First-principles data

Crystal & Space group & System & Theory & Result & observed \\
\hline
InB$_{5}$N$_{4}$Sb$_{2}$ & Cm, monoclinic & - & rev-vdW-DF2 & calculated energy gap 0.0 eV & - \\
wurtzite AlP & P6$_{3}$mc, hexagonal & +2% uniaxial strain along [1-100], other dimensions held & PBE0 & calculated direct band gap 3.735 eV & unstrained AlP (phase not stated): smallest direct gap = 3.62 eV (77 K) \\
Fe2Co4PbSi & R-3m & +1% biaxial strain in the (0001) plane & DFT (PBE) & cell volume per atom 13 Å3/atom & - \\
InBAlN$_{3}$ & P3m1, trigonal & - & PET-MAD-S 1.6 (machine-learned potential) & frequency of the lowest Γ-point optical mode (negative values denote imaginary frequencies) 53.14 cm⁻¹ & - \\
Pb$_{2}$GaNbO$_{6}$ & P4/mmm, tetragonal & - & SevenNet-l3i5 (machine-learned potential) & Hill-averaged shear modulus G$_{H}$ 76.82 GPa; Hill Young's modulus E$_{H}$ 197.6 GPa; c$_{11}$ 277.0 GPa; c$_{12}$ 96.94 GPa; c$_{13}$ 101.2 GPa; c$_{33}$ 234.2 GPa & - \\
ZrPtSe$_{4}$ & P2/c, monoclinic & +1% biaxial strain in the (100) plane & PBE+D3(BJ) & maximum first-shell bond length around platinum 2.616 Å; out-of-plane strain ε$_{⊥}$ for the (100) orientation -0.941 % & - \\
Ba2BiNbO6 & P4/mmm & at 8 GPa & DFT-LDA & calculated energy gap 0.0 eV & Ba2BiNbO6 (double perovskite, R-3): band gap = 2.8 eV (film, 300 K, UV-vis-NIR absorption) \\
YbCrMnBi$_{2}$ & P3m1, trigonal & +1% biaxial strain in the (0001) plane & DFT (PBE) & out-of-plane strain ε$_{⊥}$ for the (0001) orientation -0.977 % & - \\
NbW$_{3}$Se$_{8}$ & Imm2, orthorhombic & - & GFN1-xTB (tight binding) & frequency of the lowest Γ-point optical mode (negative values denote imaginary frequencies) 20.57 cm⁻¹ & - \\
TaW$_{2}$Nb$_{2}$ & I4/mmm, tetragonal & on the lattice of TaW2Mo2 & DFT (PBE) & electronic density of states near the Fermi level (within about 0.2 eV) 0.762 states/eV per atom & - \\
ordered YSc$_{0.5}$Al$_{0.5}$N$_{2}$ & R$\bar{3}$m, rhombohedral & - & DFT-LDA & ΔE$_{f}$ -1.8 eV per atom & - \\
Sr2HfNbO6 & P4/mmm & - & WC & electronic density of states near the Fermi level (within about 0.2 eV) 0.238 states/eV per atom & - \\
Ge2SSe & - & sheet, -1% biaxial strain in its plane & HSE06@PBE & E$_{vac}$ − E$_{CBM}$ 3.0 eV & - \\
KLaTi$_{2}$O$_{6}$ & Amm2, orthorhombic & on the lattice of KLaZr2O6 & DFT (PBEsol) & calculated direct band gap 2.899 eV & - \\
NiSi & Cmmm, orthorhombic & - & DFT (PBEsol) & theoretical density 6.517 g/cc; mean nearest-neighbour (NN) spacing 2.426 Å; a-axis length 3.989 Å; cell parameter along the b axis 4.011 Å; c-axis length 2.764 Å; mean distance between the nickel site and the 7 closest atoms 2.430 Å & NiSi (Pnma): density = 5.92 g/cm³ \\
ZrTa & Cmmm & - & EAM (force field) & Hill-averaged shear modulus G$_{H}$ 52.24 GPa; Hill Young's modulus E$_{H}$ 140.2 GPa; Hill-averaged Poisson ratio 0.342; polycrystalline longitudinal elastic wave velocity v$_{l}$ 4.417 km/s; transverse wave speed c$_{T}$ in a polycrystalline solid 2.164 km/s; Debye temperature from elastic constants 265.4 K & - \\
Cd$_{6}$S$_{3}$Se$_{2}$Te & P31m, trigonal & +3% uniaxial strain along [1-100] & DFT-LDA & calculated energy gap 0.3 eV & - \\
ordered InTe$_{0.5}$Se$_{0.5}$ & - & two-dimensional (2D) nanosheet & PBEsol+D3(BJ) & frequency of the lowest Γ-point optical mode (negative values denote imaginary frequencies) 32.83 cm⁻¹ & - \\
B2 PdAl & Pm$\bar{3}$m, cubic & - & MACE-MPA-0 (machine-learned potential) & bulk modulus 150 GPa & - \\
ordered W$_{0.5}$Mo$_{0.5}$O$_{3}$ & P4cc, tetragonal & -1.5% biaxial strain in the (100) plane, other dimensions held & r2SCAN meta-GGA & calculated direct band gap 1.231 eV & - \\
ordered Zr$_{0.6}$Hf$_{0.4}$Se$_{2}$ & I4/mmm, tetragonal & at 1.5 GPa & DFT (PBE) & a-axis length 4.629 Å; c-axis length 32.72 Å; theoretical density 6.729 g/cc; mean nearest-neighbour (NN) spacing 2.829 Å; mean distance between the selenium site and the 4 closest atoms 2.834 Å & - \\
In$_{2}$Si$_{2}$O$_{7}$ & C2/m, monoclinic & at 12 GPa & DFT (PBEsol) & a-axis length 6.529 Å; cell parameter along the b axis 8.352 Å; c-axis length 4.634 Å; theoretical density 5.335 g/cc; mean nearest-neighbour (NN) spacing 1.700 Å; minimum first-shell coordination distance d$_{min}$ of Si 1.606 Å & In2Si2O7 (C2/m): a = 6.626, b = 8.604, c = 4.707 Å (single crystal, 300 K, single-crystal X-ray diffraction, on the paper's own axes); In2Si2O7 (C2/m) at ambient pressure: density = 5112 kg/m³ \\
hexagonal GeO$_{2}$ & - & - & DFT (PBEsol) & frequency of the lowest Γ-point optical mode (negative values denote imaginary frequencies) 118.3 cm⁻¹; direction-averaged optical dielectric constant 3.176; long-wavelength index of refraction (isotropic average) 1.782; extraordinary minus ordinary refractive index 0.033 & refractive index = 1.735 (quartz), size of the birefringence = 0.04 (hexagonal); GeO2 (P42/mnm): electronic permittivity = 4.1 (in the basal plane) \\
Al$_{2}$Se$_{3}$ & P$\bar{3}$m1, trigonal & - & LAK & calculated energy gap 0.8 eV & Al2Se3 (defect wurtzite, P63mc): band gap = 3.1 eV (300 K) \\